Simulation summary

Within WC, a (111)-oriented slab of zirconium (Zr) (~10 Å thick, outermost Zr replaced by Hf) is found to have a density of states within about 0.2 eV of the Fermi level of 1.561 states/eV per atom.

the Ag8CsY(010) surface [C2/m, No. 12] (d_slab = 9.4 Å) was studied in PBE, where its density of states within about 0.2 eV of the Fermi level equals 0.483 states/eV per atom.

the B4MoNb(11-20) surface [P6/mmm, No. 191] (d_slab = 6.2 Å) was studied in PBEsol, where its density of states within about 0.2 eV of the Fermi level equals 0.261 states/eV per atom.

A (110)-oriented slab of copper (Cu) (~9 Å thick, outermost Cu replaced by Au) was studied in r2SCAN (remark: doubtful), where its density of states within about 0.2 eV of the Fermi level equals 0.272 states/eV per atom.

TaW2 [Fmmm, No. 69] was studied in PBEsol, where its density of states within about 0.2 eV of the Fermi level equals 0.441 states/eV per atom and its mean Fermi velocity equals 7.854 10⁵ m/s.

Within PBEsol, a (001)-oriented slab of Ni2Pt (t_film ≈ 12 Å, surface ∥ parent {110}_cubic, outermost Ni → Ru) is found to have a density of states within about 0.2 eV of the Fermi level of 1.687 states/eV per atom, a spin polarisation near the Fermi level of -27.71 % and a largest spin moment on one atom of 0.647 μB.

the WC-type molybdenum mononitride(11-20) surface (d_slab = 7.1 Å) was studied in r2SCAN, where its density of states within about 0.2 eV of the Fermi level equals 0.620 states/eV per atom.

Within r²SCAN+rVV10, the CFe2SiTh(100) surface [Cmcm, No. 63] (d_slab = 5.8 Å) is found to have a density of states within about 0.2 eV of the Fermi level of 0.749 states/eV per atom, a spin polarisation near the Fermi level of -21.80 % and a largest spin moment on one atom of 1.718 μB.

the cubic zirconium mononitride(110) surface (d_slab = 8.0 Å) was studied in AM05, where its density of states within about 0.2 eV of the Fermi level equals 0.481 states/eV per atom.

A two-dimensional structure of Hf2Se6Ti [C2/m, No. 12] (layer count 2) was studied in LDA, where its density of states within about 0.2 eV of the Fermi level equals 0.149 states/eV per atom.

hR3-calcium disilicide was studied in revPBE, where its density of states within about 0.2 eV of the Fermi level equals 0.223 states/eV per atom and its mean Fermi velocity equals 4.094 10⁵ m/s.

the AsNbSi(100) surface [P4/nmm, No. 129] (d_slab = 13.9 Å) was studied in r2SCAN, where its density of states within about 0.2 eV of the Fermi level equals 0.332 states/eV per atom.

Within BLYP, the C2TaV(11-20) surface [R-3m, No. 166] (d_slab = 4.6 Å) is found to have a density of states within about 0.2 eV of the Fermi level of 0.618 states/eV per atom.

CeFe2Si2 [I4/mmm, No. 139] was studied in LDA, where its density of states within about 0.2 eV of the Fermi level equals 1.067 states/eV per atom.

Within RPBE, manganese selenophosphate (MnPSe3) [R-3, No. 148] (remark: not the ground state) is found to have a density of states within about 0.2 eV of the Fermi level of 0.386 states/eV per atom, a spin polarisation near the Fermi level of 45.06 % and a largest spin moment on one atom of 4.012 μB. Experiment gives MnPSe3 (R-3) an ordered moment of 4.74 μB (for Mn, 4.2 K, neutron powder diffraction).

Within LDA, the NbO4Ti(100) surface [Cmmm, No. 65] (d_slab = 13.2 Å) is found to have a density of states within about 0.2 eV of the Fermi level of 0.513 states/eV per atom.

CHgSeSi [R3m, No. 160] was studied in PBE+rVV10L, where its density of states within about 0.2 eV of the Fermi level equals 0.350 states/eV per atom and its mean Fermi velocity equals 3.549 10⁵ m/s.

Within LDA, the fcc cobalt metal(111) surface (d_slab = 4.1 Å) is found to have a density of states within about 0.2 eV of the Fermi level of 0.833 states/eV per atom, a spin polarisation near the Fermi level of -58.07 % and a largest spin moment on one atom of 1.694 μB.

Within rev-vdW-DF2, a sheet of Mn2P2As3Cl3 [P31m] (2 layers) is found to have a density of states within about 0.2 eV of the Fermi level of 0.249 states/eV per atom, a spin polarisation near the Fermi level of 4.26 % and a largest spin moment on one atom of 3.958 μB.

Within r2SCAN, the MnP-type palladium monogermanide(001) surface [Pnma, No. 62] (d_slab = 6.2 Å) is found to have a density of states within about 0.2 eV of the Fermi level of 0.449 states/eV per atom.

Within r2SCAN, the AgAu2Pd(11-20) surface [P-6m2, No. 187] (d_slab = 7.2 Å) is found to have a density of states within about 0.2 eV of the Fermi level of 0.489 states/eV per atom.

Within PBE, the C2GeSi3(100) surface [I-4m2, No. 119] (d_slab = 6.5 Å) is found to have a density of states within about 0.2 eV of the Fermi level of 0.195 states/eV per atom.

AlO3Ti [R3c, No. 161] was studied in r2SCAN, where its density of states within about 0.2 eV of the Fermi level equals 0.534 states/eV per atom, its spin polarisation near the Fermi level equals 100 % and its largest spin moment on one atom equals 0.713 μB.

Within vdW-DF-cx, the NbSi4W(100) surface [Cmmm, No. 65] (d_slab = 4.6 Å) (remark: doubtful) is found to have a density of states within about 0.2 eV of the Fermi level of 0.709 states/eV per atom.

Within PBEsol, the (001) surface of Ru [Fm-3m] (3.8 Å film) is found to have a density of states within about 0.2 eV of the Fermi level of 1.859 states/eV per atom.

Within PBE+D3(BJ), a sheet of HfZr2VSe8 [C2/m] (2 layers) (remark: doubtful) is found to have a density of states within about 0.2 eV of the Fermi level of 0.418 states/eV per atom and a largest spin moment on one atom of 1.213 μB.

Within r²SCAN+rVV10, the HfN5Ti4(001) surface [Immm, No. 71] (d_slab = 15.1 Å) is found to have a density of states within about 0.2 eV of the Fermi level of 0.441 states/eV per atom.

A (11-20)-oriented slab of AlHf (~8 Å thick, outermost Al replaced by Mn) was studied in PBE (remark: doubtful), where its density of states within about 0.2 eV of the Fermi level equals 1.052 states/eV per atom.

Within PBEsol, the (010) surface of HfTiSi2 [Pmn21] (6.6 Å film) is found to have a density of states within about 0.2 eV of the Fermi level of 0.517 states/eV per atom.

Within SCC-DFTB (tight binding), the 4H-elemental silver(0001) surface (d_slab = 4.7 Å) is found to have a density of states within about 0.2 eV of the Fermi level of 0.354 states/eV per atom.

The (010) face of zirconium diphosphide (ZrP2) [Pnma, No. 62] (d_slab = 3.5 Å) was studied in RPBE, where its density of states within about 0.2 eV of the Fermi level equals 0.321 states/eV per atom.

Within PBEsol, the In3SSeTe(11-20) surface [P3m1, No. 156] (d_slab = 8.3 Å) is found to have a density of states within about 0.2 eV of the Fermi level of 0.355 states/eV per atom.